DFT results

CoScHf (space group Ima2) by r2SCAN+SOC => volume 18.0 Å3/atom
gamma′-AlNi3 (space group Pm-3m), +2.4% isotropic strain within the (110) plane by HISS => volume 11.4 Å3/atom
AlCuNi (space group Cmcm), +2.4% isotropic strain within the (010) plane by hybrid DFT (HSE06) => volume 12.2 Å3/atom
Au5Ta (space group C2/m), under 6 GPa by EAM (force field) (remark: doubtful: it relaxed to a cell whose proportions differ from the given one's by over 8%) => volume 16.8 Å3/atom
Al2Lu3Y3O2 (space group Fmmm) by DFT (PBEsol) => volume 19.6 Å3/atom
AlB4N5 (space group I-4), under 6 GPa by DFT (PBEsol) => volume 6.6 Å3/atom
Bi2BaO4 (space group C2/m), under 4.5 GPa by r2SCAN+D3(BJ) => volume 17.1 Å3/atom
OsZrSi (space group P-62m) by DFT (PBEsol) => volume 15.7 Å3/atom
beta-Ag2Se by DFT (PBEsol) => volume 19.0 Å3/atom; vs experimental value: volume 19.86 Å³/atom (290 K, diffraction)
3R-WS2 by r2SCAN+D3(BJ) => volume 18.0 Å3/atom; vs experimental value: volume 17.74 Å³/atom (diffraction)
Ti4TaCo3 (space group P4/mmm) by PET-OMat-S (machine-learned potential) => volume 14.3 Å3/atom
CuAgBa2 (space group R3m), -1% isotropic strain within the (11-20) plane by BEEF-vdW => volume 39.7 Å3/atom
ZnGe (space group Cmc21) by DFT (PBEsol) => volume 19.7 Å3/atom
cubic perovskite NbBaO3 by vdW-DF-cx => volume 13.7 Å3/atom; vs experimental value: volume 13.18 Å³/atom (diffraction)
NiZr4Si (space group I422) by DFT (r2SCAN) => volume 18.9 Å3/atom
Ga3AgRh2 (space group P4/mmm) by DFT (PBEsol) => volume 14.4 Å3/atom
Ga2ZnPdLa (space group I-4m2) by DFT (r2SCAN) => volume 19.6 Å3/atom
Bi3GaAl2Rb3H3 (space group R3) by hybrid DFT (HSE06) => volume 28.3 Å3/atom
ZnBeTe2 (space group R3m) by PBEsol+D3(BJ) => volume 24.0 Å3/atom
LiOH (space group Ama2) by N12 => volume 7.6 Å3/atom; vs experimental value: LiOH (P4/nmm): volume 9.08 Å³/atom (diffraction)
InAl4N2P3 (space group R3m), +1% biaxial strain in the (10-10) plane by hybrid DFT (HSE06) => volume 17.4 Å3/atom
MoTlLiF6 (space group P312) by PET-OMat-S (machine-learned potential) => volume 17.6 Å3/atom
InRu2Nb (space group Fm-3m) by MACE-MPA-0 (machine-learned potential) => volume 16.2 Å3/atom
MnRh2Ti (space group Fm-3m) by hybrid DFT (HSE06) => volume 14.4 Å3/atom